GaTe [Cm] was studied in rVV10, where its volume per atom equals 32 Å3/atom. In experiments on GaTe (C2/m), the volume is 29.94 Å³/atom (diffraction).
Ti2Ru intermetallic [P-3m1] was studied in HSE06 hybrid DFT, where its volume per atom equals 15 Å3/atom.
Within vdW-DF2, ordered GeS0.4Se0.6 [I4/mmm] is found to have a volume per atom of 25 Å3/atom.
MgCd2Zn2S5 (magnesium cadmium zinc sulfide) [Imm2] was studied in HSE06 hybrid DFT, where its volume per atom equals 23 Å3/atom.
Within SG4, BaRhIrSn2 intermetallic [I-4m2] is found to have a volume per atom of 23 Å3/atom.
Within HSE06 hybrid DFT, Mg2LaCu2 intermetallic [I4/mmm] is found to have a volume per atom of 22 Å3/atom.
Sc2PdCuAl4 [Amm2] was studied in DFT (PBEsol), where its volume per atom equals 17 Å3/atom.
Mn5Ni intermetallic [P-62m] was studied in DFT (PBEsol), where its volume per atom equals 10 Å3/atom.
Within r2SCAN meta-GGA, SrNbNO2 [I4cm] (under uniaxial strain of +0.5% in the [110] direction) is found to have a volume per atom of 13 Å3/atom.
ZnGa2SiAs4 [I-42m] was studied in DFT-LDA, where its volume per atom equals 22 Å3/atom.
FeRuCuAl3 intermetallic [I4/mmm] was studied in BEEF-vdW, where its volume per atom equals 13 Å3/atom.
Within DFT (PBEsol), Y2GaC (yttrium gallium carbide) [R-3m] is found to have a volume per atom of 21 Å3/atom.
AuGeBi [P3m1] was studied in DFT (PBEsol), where its volume per atom equals 23 Å3/atom.
Within DFT-LDA, Li2MgGa intermetallic [Fm-3m] is found to have a volume per atom of 15 Å3/atom.
CdSiP2 [I-42d] (+2.4% uniaxial strain along [110]) was studied in DFT-LDA, where its volume per atom equals 21 Å3/atom.
Within r2SCAN meta-GGA, Na2LiRhH6 [P-3m1] is found to have a volume per atom of 12 Å3/atom.